First-principles data

Task: estimate the r2SCAN result for Eu₂BeSi₃ (Imm2, #44).
Answer: energy of formation -0.5 eV/atom

Task: estimate the r2SCAN result for CaZn₂ (Imma, #74).
Answer: volume 21 Å³/atom

Q: What does r²SCAN, harmonic give for KH₂AsO₄ (I-42d, #122)?
A: The lowest optical phonon at Γ (negative if imaginary) by r2SCAN is -743 cm⁻¹, the highest phonon at Γ without the LO shift by r2SCAN is 1377 cm⁻¹, the lowest phonon among the waves that double the cell (negative if imaginary) by r2SCAN is -766 cm⁻¹, the most imaginary phonon (negative, or 0 if there is none) by r2SCAN is -766 cm⁻¹ and the top of the phonon spectrum by r2SCAN is 1390 cm⁻¹.

Q: What does PBE give for MgAs₂O₄ (P2₁, #4)?
A: The density is 3.45 g/cm³, the energy above competing phases is 23 meV/atom and the cohesive energy is 4.50 eV/atom.

Task: estimate the r2SCAN result for Os₃Be₈B₆ (Cm, #8).
Answer: net moment 0.0 μB/atom

Q: What does r2SCAN give for GdVC₂ (P6₃/mmc, #194)?
A: The largest atomic moment is 7.02 μB, the magnetisation is 1.64 T, the size of the spin polarisation at Fermi level is 8 % and the lead of parallel spins over the best other order is 23.2 meV per magnetic atom.

Q: What does PBE give for TiWB₃ (Cmcm, #63)?
A: The energy of formation is -0.8 eV/atom.

Q: What does HSE06 give for O3-NaVS2 (R-3m)?
A: The theoretical band gap is 1.8 eV.

Q: What does DD-r²SCANH with spin-orbit coupling give for Rb₂LiAsO₄ (Cmc2₁, #36)?
A: The excess of the least direct gap over the band gap by DD-r2SCANH is 0.04 eV.

Q: What does PBE give for Rh₉Ga₅ (C2/m, #12)?
A: The theoretical band gap is 0.0 eV.

Q: What does HSE06 give for K4BaP2 (R-3m)?
A: The theoretical band gap is 1.5 eV.

Task: estimate the r²SCAN+rVV10 result for Mn(NH₃)₂I₂ (Pbam, #55).
Answer: largest atomic moment 4.12 μB, magnetisation 0.00 T and lead of parallel spins over the best other order -12 meV per magnetic atom

Q: What does r²SCAN+rVV10 give for CsRbMg₂Bi₂ (P4mm, #99)?
A: The energy of formation is -0.6 eV/atom.

Q: What does r2SCAN give for G-phase Sc₆Ni₁₆Ge₇?
A: The volume is 13 Å³/atom.

Q: What does r²SCAN+rVV10 give for Sb₂O₅ (C2/c, #15)?
A: The volume is 11 Å³/atom.
As measured, Sb2O5 (C2/c) has a volume of 11.37 Å³/atom (diffraction).

Task: estimate the HSE06 result for CdPtO₃ (P6₃22, #182).
Answer: theoretical band gap 2.8 eV